DFT results

DFT (r2SCAN) gives the (100) surface plane of NaCl-type protactinium monocarbide a work function of 2.03 eV.
Experimentally, Ge1 Mn1 Rh1 (Ima2) has a volume of 14.71 Å³/atom (diffraction). DFT (r2SCAN) predicts that orthorhombic Ge1 Mn1 Rh1 [Ima2, orthorhombic] has a volume of 14.7 Å³/atom.
DFT (r2SCAN) gives tetragonal Nb2 Sc1 Si2 [P4/mbm, tetragonal] a formation energy of -0.76 eV/atom.
hybrid DFT (HSE06) predicts that hexagonal B1 Ca3 O3 P1 [P63/mmc, hexagonal] has a calculated least direct gap of 3.31 eV.
r²SCAN+rVV10 predicts that orthorhombic Cs2 Hf1 Li2 Se4 [C222, orthorhombic] has a formation energy of -1.54 eV/atom.
DFT (r2SCAN) predicts that MnFeSi [P3m1] has a shear modulus of 147 GPa and a Young's modulus of 346 GPa.
hybrid DFT (HSE06) gives orthorhombic Al2 O5 Pb1 [Cmcm, orthorhombic] a calculated least direct gap of 3.28 eV.
DFT (PBEsol) predicts that the (013) surface plane of orthorhombic Si1 W2 [Fddd, orthorhombic] has a work function of 4.67 eV.
r²SCAN+D4 predicts that 1T-silicon ditelluride has a volume of 28.1 Å³/atom.
In experiments on La2SiO5 (P21/c), the optical gap is 4.94 eV (undoped, indirect-allowed Tauc plot, diffuse reflectance). hybrid DFT (HSE06) gives monoclinic lanthanum oxyorthosilicate a calculated band gap of 6.23 eV.
RPBE predicts that the (110) surface of SrIrGa3 [Cmcm] has an adsorption energy of H by RPBE of -0.13 eV.
r²SCAN+D4 predicts that Sc3C2 [R-3m] has a formation energy of -0.60 eV/atom.
r²SCAN+rVV10 gives BiZrO4 [P-1] a density of 7.73 g/cm³, an energy above competing phases of 45 meV/atom and a cohesive energy of 5.73 eV/atom.
DFT (r2SCAN) predicts that the (131) surface of Ti4AgIn [Cmmm] (slab: large) has an adsorption energy of F by r2SCAN of -2.944 eV.
Experimentally, LaSb (Fm-3m) has a formation enthalpy of -70.8 kcal/mol (NaCl type). r²SCAN+rVV10 gives rock-salt LaSb [Fm-3m] a formation energy of -1.52 eV/atom.
BEEF-vdW, on RPBE's structures gives the (001) surface plane of monoclinic Bi4 Rh7 S4 [C2/m, monoclinic] an adsorption energy of OOH by BEEF-vdW of 3.63 eV.
r²SCAN+rVV10 gives orthorhombic Cr1 Ge2 Sc1 [Pbam, orthorhombic] a density of 6.08 g/cm³, an energy above competing phases of -36 meV/atom, a cohesive energy of 4.56 eV/atom and a states at Fermi level of 0.34 per eV per atom.
r²SCAN+rVV10 gives monoclinic Bi8 Br4 Ru1 S16 Sb3 [C2/m, monoclinic] a bulk modulus of 47 GPa.
GW (G₀W₀@r²SCAN) gives antifluorite dimagnesium carbide (start: r²SCAN) a calculated band gap of 1.65 eV.
the study of doping limits (r²SCAN, against HSE06's band edges) predicts that monoclinic Cu2 S3 Si1 Te1 Zn1 [Cm, monoclinic] has a n-type doping limit below the conduction-band bottom of 1.20 eV, a p-type doping limit above the valence-band top of 0.05 eV and a higher doping limit of 1.20 eV.
r²SCAN+rVV10 gives tetragonal Hf1 N4 Sc4 [I4/m, tetragonal] a mean surface energy of the equilibrium shape of 1.74 J/m², a share of the equilibrium shape on its main form of face of 61.7 %, a flatness of the equilibrium shape of 1.08, an elongation of the equilibrium shape of 1, a sphericity of the equilibrium shape of 0.84 and a formation energy of a 5 nm particle of -1.765 eV per atom.
hybrid DFT (HSE06) predicts that orthorhombic Al2 O5 Sn1 [Cmcm, orthorhombic] has a net magnetic moment of 0.00 μB/atom.
DFT (r2SCAN) predicts that the (0001) surface plane of hexagonal N2 W1 Zn1 [P63/mmc, hexagonal] has an ionization energy of 4.38 eV.
rev-vdW-DF2 predicts that trigonal ordered GaSe0.5S0.5 [P-3m1, trigonal] has a volume of 23.5 Å³/atom.
DFT (r2SCAN) gives tetragonal Ga4 Sb2 Se1 Sn1 [I-4, tetragonal] a shear modulus of 31 GPa and a Young's modulus of 77 GPa.
r²SCANh predicts that Lu8Bi7SiO32 [C2] has a volume of 12.3 Å³/atom.
DFT (r2SCAN) gives tetragonal Bi1 Ga1 Sn2 [I-42d, tetragonal] a shear modulus of 21 GPa and a Young's modulus of 55 GPa.
DFT (r2SCAN) gives cubic Ba3 In2 O11 Zn5 [F-43m, cubic] a shear modulus of 47 GPa and a Young's modulus of 124 GPa.
r²SCAN, harmonic predicts that cubic Cs16 F15 I1 [Fm-3m, cubic] has a lowest optical phonon at Γ (negative if imaginary) by r2SCAN of -34 cm⁻¹, a highest phonon at Γ without the LO shift by r2SCAN of 211 cm⁻¹, a lowest phonon among the waves that double the cell (negative if imaginary) by r2SCAN of -36 cm⁻¹, a most imaginary phonon (negative, or 0 if there is none) by r2SCAN of -36 cm⁻¹ and a top of the phonon spectrum by r2SCAN of 222 cm⁻¹.
DFT (r2SCAN) gives a neutral Ni vacancy in tetragonal Co4 Fe1 Ni8 [I4/m, tetragonal] (under nickel-rich conditions) a formation energy of 1.62 eV.
DFT (r2SCAN) gives the (100) surface plane of tetragonal Li1 Pt3 Sc4 [I4/mmm, tetragonal] a work function of 3.58 eV.
DFT (r2SCAN) predicts that Ca3SbN [Pm-3m] has a formation energy of -1.30 eV/atom.